First-principles data

beta-Ga2O3, under biaxial strain of +1% in the (001) plane
functional: GFN1-xTB (tight binding)
strain-induced change in total energy: 1.757 meV/atom
average in-plane stress (tensile positive): 2.456 GPa

YGe2SbS5, freestanding sheet
functional: r2SCAN meta-GGA
remark: doubtful
E_vac − E_CBM: 4.6 eV

GeTe, freestanding sheet
functional: DFT (PBEsol)
remark: doubtful
average electron effective mass: 0.12 m0

stannite-type Cu2ZnSnSe4, [100] axis strained uniaxially by -1.6%
functional: DFT (PBE)
strain-induced change in total energy: 0.772 meV/atom
uniaxial stress (tension positive): -0.621 GPa

Li4Co3Si (space group R32, No. 155)
functional: DFT (PBE)
total magnetic moment per atom: 0.3 μ_B/atom

Zn2SSe (space group P-4m2, No. 115)
functional: DFT (PBEsol)
remark: doubtful: it includes the strain energy of another functional's geometry
enthalpy of formation: -0.7 eV/atom

PbSi3C2Ge2 (space group P3m1)
functional: SCAN
remark: doubtful: it includes the strain energy of another functional's geometry
enthalpy of formation: 0.2 eV/atom

AuAgSn2 (space group Pmma, No. 51)
functional: r2SCAN meta-GGA
computed bandgap energy: 0.0 eV

SnO2, freestanding sheet
functional: r2SCAN meta-GGA
IP: 8.8 eV

SrPbNb2O6 (space group P4/mmm, No. 123), biaxially strained by +3% in the (001) plane, cell otherwise fixed
functional: optB88-vdW
mean density of states in a window of roughly ±0.2 eV centred on EF: 0.348 states/eV per atom
strain-induced change in total energy: 29.94 meV/atom
average in-plane stress (tensile positive): 10.81 GPa

Cd3BeSe3Te (space group P3m1, No. 156)
functional: PET-OMAD-S (machine-learned potential)
wavenumber of the lowest-lying optical phonon at the Brillouin zone centre (negative if imaginary): 28.13 cm^-1

CuSnO2 (space group I4mm, No. 107)
functional: DFT-LDA
volume: 15 Å^3/atom

HfZr3Nb2N6 (space group P3m1), -1% biaxial strain in the (0001) plane
functional: DFT (PBEsol)
lattice strain Δd/d0 of the (0001) planes: 0.887 %

Sc5Al2N7 (space group R-3m, No. 166), [0001] axis strained uniaxially by +1%
functional: DFT (PBE)
computed bandgap energy: 0.3 eV

pyrophanite (MnTiO3) (space group R-3), -4.5% biaxial strain in the (0001) plane
functional: HSE06 hybrid DFT
computed direct band gap: 2.777 eV
maximum spin magnetic moment on a single atom: 4.440 μB
lab value: unstrained MnTiO3 (R-3): ordered moment 4.6 μB (for Mn, neutron diffraction)

VReS4, freestanding sheet
functional: r2SCAN meta-GGA
E_vac − E_CBM: 4.6 eV

Nb6WC2N5 (space group P3m1, No. 156)
functional: DFT (PBE)
computed bandgap energy: 0.0 eV

4H-SnS2
functional: DFT-LDA
volume: 22 Å^3/atom

WReS3Te (space group P3m1)
functional: PBE+D3(BJ)
total magnetic moment per atom: 0.0 μ_B/atom

Ta2TiVC4 (space group C2/m, No. 12)
functional: PET-OMAD-S (machine-learned potential)
bulk modulus: 282 GPa

WTe2, freestanding sheet
functional: DFT (PBE)
E_vac − E_CBM: 3.6 eV

ScCuTe2 (space group P3m1), +1% uniaxial strain along [11-20]
functional: PET-OMat-S+D3(BJ) (machine-learned potential)
remark: without LO-TO splitting
highest optical phonon frequency at Γ: 234 cm^-1

B2 RuAl, same cell size and shape as RuGa
functional: LAK
mean density of states in a window of roughly ±0.2 eV centred on EF: 0.834 states/eV per atom
Fermi-surface average of vF: 5.398 10⁵ m/s

delta-NbN
functional: r2SCAN meta-GGA
volume: 11 Å^3/atom
lab value: volume 10.52 Å³/atom (diffraction)

Ba2MnCdO4 (space group P4/mmm, No. 123), under biaxial strain of +2.4% in the (001) plane
functional: DFT (PBEsol)
a-axis lattice constant: 3.945 Å
lattice parameter c: 8.980 Å
density ρ: 6.013 g/cc
nearest-neighbor distance averaged over all atoms: 2.214 Å
shortest O nearest-neighbour distance: 1.912 Å
maximum first-shell bond length around oxygen: 1.972 Å

Pb2CuTeO6 (space group I4/m, No. 87), under biaxial strain of +2% in the (001) plane
functional: HSE06 hybrid DFT
computed bandgap energy: 2.6 eV

wurtzite InN (space group P63mc), +3% biaxial strain in the (10-10) plane
functional: SevenNet-l3i5+D3(BJ) (machine-learned potential)
volume: 16 Å^3/atom
lab value: unstrained InN (P63mc): volume 15.39 Å³/atom (diffraction)

InBiO4 (space group Cmcm, No. 63)
functional: DFT-LDA
volume: 15 Å^3/atom

Al3PAs2 (space group Imm2, No. 44), same cell size and shape as Ga3PAs2
functional: DFT (PBEsol)
bulk modulus: 82 GPa

β-FeB, under biaxial strain of +2.4% in the (100) plane
functional: DFT (PBE)
maximum first-shell bond length around iron: 2.204 Å
lattice strain Δd/d0 of the (100) planes: -2.745 %

La2NiAl8 (space group P4/mmm)
functional: MACE-MPA-0 (machine-learned potential)
remark: without LO-TO splitting
highest optical phonon frequency at Γ: 342 cm^-1

tetragonal WO3 (space group P4/nmm, No. 129)
functional: DFT (PBE)
remark: without LO-TO splitting
highest optical phonon frequency at Γ: 1011 cm^-1